PET-OMat-S (machine-learned potential) run on SiWO5 (Pm, No. 6) finished: lowest ω_opt(Γ) (< 0 if imaginary) = 131.2 cm^-1
GGA-PBEsol run on ordered Zr0.75Hf0.25O2 (I-42m, No. 121) finished: formation enthalpy = -3.6 eV atom⁻¹
rev-vdW-DF2 run on SiGe5N8 (Pm) (remark: doubtful: it includes the strain energy of another functional's geometry) finished: formation enthalpy = -0.2 eV atom⁻¹
PBE+D3(BJ) run on alpha-titanium nitride bromide, (001)-plane biaxial strain: +0.75% finished: computed direct band gap = 0.550 eV
SevenNet-0 (machine-learned potential) run on ordered Hf0.5Zr0.5N (P-6m2, No. 187) (remark: without LO-TO splitting) finished: ω_max(Γ) = 620 cm^-1
WC run on Mn3InC (Pm-3m, No. 221) finished: magnetic moment = 0.8 μB per atom
GGA-PBE run on ordered Cd0.5Zn0.5Ga2O4 (F-43m, No. 216) (remark: doubtful: it includes the strain energy of another functional's geometry) finished: formation enthalpy = -1.7 eV atom⁻¹
GGA-PBE run on MgNiO2 (P3m1, No. 156) finished: formation enthalpy = -1.7 eV atom⁻¹
LDA run on SiNiGe (P6_3/mmc, No. 194) finished: formation enthalpy = 0.4 eV atom⁻¹
optB88-vdW run on K2PtC2 (P-3m1, No. 164) finished: computed direct band gap = 0.981 eV
MACE-MPA-0 (machine-learned potential) run on ordered Sr0.5Ca0.5SnO3 (P4/mmm, No. 123) finished: Hill-averaged shear modulus G_H = 82.60 GPa, Young's modulus (Voigt–Reuss–Hill average) = 208.4 GPa, single-crystal elastic constant C11 = 279.7 GPa, single-crystal elastic constant C12 = 79.65 GPa, single-crystal elastic constant C13 = 77.46 GPa, single-crystal elastic constant C33 = 282.8 GPa
r²SCAN run on SrMnNiF7 (C2, No. 5) finished: magnetic moment = 0.2 μB per atom
LDA run on HfRh3 (Pm-3m), -2.4% biaxial strain in the (001) plane finished: near-Fermi-level density of states (DOS, window half-width ≈ 0.2 eV) = 0.910 states/eV per atom, avg. Fermi velocity v_F = 4.301 10⁵ m/s
HSE06@PBE run on ordered Mg0.5Zn0.5O (R3m, No. 160), (0001)-plane biaxial strain: -1.5% finished: computed VBM–CBM gap = 3.4 eV; vs experiment: Mg0.5Zn0.5O (alloy): band gap = 4.5 eV (film)
GW (G₀W₀@PBE) run on ordered Sn0.5Ge0.5Se0.25Te0.75 (Pm, No. 6), (001)-plane biaxial strain: +0.5% finished: computed direct band gap = 0.778 eV
GGA-PBEsol run on PbS (lead monosulfide), ultrathin sheet, lattice fixed to that of SnS finished: computed direct band gap = 1.518 eV
vdW-DF run on Mo3ReS8 (Imm2, No. 44), (010)-plane biaxial strain: -1.5% finished: computed VBM–CBM gap = 0.0 eV
r²SCAN+rVV10 run on B2 CoFe finished: formation enthalpy = -0.2 eV atom⁻¹
HSE06@PBE run on AgLiSb2F12 (R-3m), at 2.5 GPa finished: computed direct band gap = 3.719 eV
GGA-PBE run on Ba2SnZrO6 (P4/mmm, No. 123) finished: effective mass of electrons = 0.31 m₀
GGA-PBEsol run on PtPd3Ni2Si3 (Amm2), +1% uniaxial strain along [001] finished: near-Fermi-level density of states (DOS, window half-width ≈ 0.2 eV) = 0.212 states/eV per atom, elastic strain energy = 0.625 meV per atom, tension-positive uniaxial stress = 1.572 GPa
SevenNet-l3i5+D3(BJ) (machine-learned potential) run on ordered In0.5Ga0.5P0.5Sb0.5 (Pmm2, No. 25), (100)-plane biaxial strain: +2.4% (remark: without LO-TO splitting) finished: ω_max(Γ) = 328 cm^-1
r²SCAN0 run on CuScS2 (I-42d, No. 122) finished: computed VBM–CBM gap = 3.1 eV; vs experiment: CuScS2 (P3m1): band gap = 1.8 eV (optical absorption)
SevenNet-l3i5 (machine-learned potential) run on ordered Ta0.5Nb0.5C (P4/mmm, No. 123), (110)-plane biaxial strain: -1.5% finished: average volume per atom = 11 Å3/atom
GGA-PBEsol run on TaVS5 (I4mm, No. 107), lattice fixed to that of TaNbS5 finished: near-Fermi-level density of states (DOS, window half-width ≈ 0.2 eV) = 0.602 states/eV per atom, spin polarization near the Fermi level = 27.14 %, largest atomic spin magnetic moment = 0.604 μ_B
HSE06@PBE run on MgZn2O3 (Imm2), +3.6% shear strain between [001] and [100] finished: computed direct band gap = 3.100 eV; vs experiment: MgZn2O3 (alloy, P63mc): band gap = 3.99 eV (film, optical transmission)
PET-OMAD-S (machine-learned potential) run on Ge2ScSb3Te4Se4 (Cm, No. 8) (remark: without LO-TO splitting) finished: ω_max(Γ) = 243 cm^-1
GFN1-xTB (tight binding) run on B2NP (R3m, No. 160), (11-20)-plane biaxial strain: +1.6% (remark: without LO-TO splitting) finished: ω_max(Γ) = 917 cm^-1
GGA-PBE run on PbZrO3 (Pm-3m), on the lattice of PbTiO3 finished: hole eff. mass (directional harmonic avg.) = 0.404 m₀
rev-vdW-DF2 run on CrMoO6 (P2_1/m, No. 11) finished: hole eff. mass (directional harmonic avg.) = 1.987 m₀
GFN1-xTB (tight binding) run on BN (boron nitride) (P-6m2, No. 187), (0001)-plane biaxial strain: +3% finished: average volume per atom = 10 Å3/atom; vs experiment: unstrained BN (F-43m): volume = 5.91 Å³/atom (diffraction)
revPBE+D3(BJ) run on Cu6Hg3As4S12 (R3), +1% uniaxial strain along [0001] finished: computed direct band gap = 0.497 eV